PBE0 gives CuInO2 (R-3m, rhombohedral) (at the lattice parameters of ScCuO2) a calculated band gap of 2.9 eV. PBEsol predicts that CuAu-type BiLi has a calculated band gap of 0.0 eV. As measured, BiLi (P4/mmm) has a band gap of 0 eV (α, L1_0, a metal, no gap). PBEsol gives GaLiSb (P6_3mc, hexagonal) (at the lattice parameters of LiGaGe) a calculated band gap of 0.0 eV. HSE06@PBE gives smithsonite (ZnCO3) (R-3c) a calculated band gap of 5.8 eV. r2SCAN gives NaCl-type CaTe a calculated band gap of 2.0 eV. Experiment gives CaTe (Fm-3m) an optical gap of 4.1 eV.